monoclinic strontium aluminosilicate [C2/c] by r²SCAN -> pressure coefficient of the band gap dE_g/dP 45.6 meV/GPa, calculated hydrostatic deformation potential of the gap (dE_g/dlnV) -4.16 eV, calculated slope of the minimum direct gap vs. ln(V/V0) -4.38 eV, bulk modulus of elasticity 91.1 GPa [experiment: bulk modulus = 84 GPa (monoclinic feldspar, single crystal, single-crystal XRD in diamond-anvil cell)]
Ba2ZnIn3 [Cm] by r²SCAN -> average partial charge on barium by Bader partitioning 1.17 e, average partial charge on zinc by Bader partitioning -0.45 e, average partial charge on indium by Bader partitioning -0.63 e
Mg3FePt12 [P4/mmm] by r²SCAN -> bulk modulus 215 GPa
Rb2LiPaTe4 [P2/m] by r²SCAN+rVV10 -> mean atomic volume 36.2 Å3/atom
Y3Cu2Si4 [C2/m] by r²SCAN -> reflectance at a wavelength of 450 nm 41 %, reflectance at a wavelength of 550 nm 48 %, reflectance at a wavelength of 633 nm 48 %, reflectance at a wavelength of 650 nm 48 %
Ca2TaPt3Si4 [P-4m2] by r²SCAN -> bulk modulus 135 GPa
Ni2HfGa [P63/mmc] by r²SCAN -> mean atomic volume 14.1 Å3/atom [experiment: Ni2HfGa (Fm-3m): volume = 13.81 Å³/atom (diffraction)]
erbium nickelate perovskite [P21/c] by HSE (remark: 4f levels left out) -> calculated minimum direct band gap 1.35 eV